Sc3RuPt2 (C2/m) by BLYP -> theoretical band gap Eg 0.00 eV
ZrAgGa (P-6m2) by DFT-HSE06 -> theoretical band gap Eg 0.00 eV
trigonal Hf3MoSe5Te3 (P3m1, no. 156) by rVV10 -> theoretical band gap Eg 0.00 eV
K2N2Cl (C2/m) by DFT-HSE06 -> theoretical band gap Eg 0.00 eV
hexagonal TiCoSi (P-62m, no. 189) by DFT-HSE06 -> theoretical band gap Eg 0.00 eV
delafossite ScCuO2 (R-3m, no. 166), [1-100] axis strained by -2.4%, remaining dimensions unchanged by DFT-HSE06 -> theoretical band gap Eg 3.52 eV; vs experiment: unstrained ScCuO2 (3-layer polytype, R-3m): optical gap 3.88 eV (powder, UV-vis absorption spectra)
trigonal VMn3Ge2C2 (P3m1, no. 156) by optPBE-vdW -> theoretical band gap Eg 0.00 eV
CrW2 (C2/m) by DFT-PBEsol -> theoretical band gap Eg 0.00 eV
orthorhombic MoGe (Cmcm, no. 63) by revTPSS -> theoretical band gap Eg 0.00 eV
monoclinic Li3PSe3S (Cm, no. 8) by DFT (LDA) -> theoretical band gap Eg 1.95 eV
Zr3Se5Te (P3m1) by BEEF-vdW -> theoretical band gap Eg 0.00 eV
rhombohedral MgZn2WO6 (R3, no. 146) by LMBJ -> theoretical band gap Eg 3.75 eV
rhombohedral MgSe (R3m, no. 160) by HISS -> theoretical band gap Eg 4.09 eV; vs experiment: MgSe (zinc blende, F-43m): band gap 4.05 eV (300 K)
orthorhombic InNbO4 (Pnc2, no. 30) by DD-PBE0 -> theoretical band gap Eg 5.23 eV
monoclinic ordered Na0.5Li0.5KS (C2, no. 5) by B1WC -> theoretical band gap Eg 3.30 eV
cubic Li2IrGa (F-43m, no. 216) by HISS -> theoretical band gap Eg 0.00 eV
monoclinic LaTeF (C2/m, no. 12) by DFT-HSE06 -> theoretical band gap Eg 1.60 eV
orthorhombic Ta5Rh (Cmmm, no. 65) by MS-PBEl -> theoretical band gap Eg 0.00 eV
orthorhombic Cd5MgS4Se2 (Pmm2, no. 25) by RS-DDH -> theoretical band gap Eg 2.43 eV
rhombohedral ordered In0.8Al0.2P0.8Sb0.2 (R3m, no. 160) by B1WC -> theoretical band gap Eg 0.93 eV
orthorhombic Ca2SnO4 (Pbam, no. 55) by DFT-HSE06 -> theoretical band gap Eg 4.55 eV; vs experiment: band gap 5.05 eV
monoclinic ordered Zn0.5Cd0.5CN2 (P2/m, no. 10) by DFT-HSE06 -> theoretical band gap Eg 3.27 eV
rhombohedral ordered Cd0.4Zn0.6S0.4Te0.6 (R3m, no. 160), (0001) biaxial strain, ε = +0.8% by DFT-PBEsol (remark: doubtful: the gap is so narrow that the bands may be crossed or inverted) -> theoretical band gap Eg 0.10 eV
hexagonal MgV4InN2 (P-6m2, no. 187) by DFT-r2SCAN -> theoretical band gap Eg 0.00 eV
AlB2-type ZrB2 (P6/mmm, no. 191) by N12 -> theoretical band gap Eg 0.00 eV
tetragonal Pd5SiP (P4/mmm, no. 123), fixed Ni5SiP cell by DFT (LDA) -> theoretical band gap Eg 0.00 eV
r-BN, at 2 GPa by r2SCAN+rVV10 -> theoretical band gap Eg 4.51 eV; vs experiment: BN (3-layer polytype, R3m) at ambient pressure: optical gap 5.95 eV (8 K, micro-photoluminescence)
Sr2GeO4 (Ama2) by DFT-PBEsol -> theoretical band gap Eg 3.25 eV
Sc2RuPt (P4/mmm), +3% biaxial strain in the (100) plane by DFT-HSE06 -> theoretical band gap Eg 0.00 eV
rhombohedral Y3S2 (R-3m, no. 166) by DFT-r2SCAN -> theoretical band gap Eg 0.00 eV
tetragonal IrRhPt10 (I4/mmm, no. 139), (001) biaxial strain, ε = +3% by DFT-r2SCAN -> theoretical band gap Eg 0.00 eV
orthorhombic ordered Cs0.5Rb0.5Te (Pmc21, no. 26) by DFT-r2SCAN -> theoretical band gap Eg 1.27 eV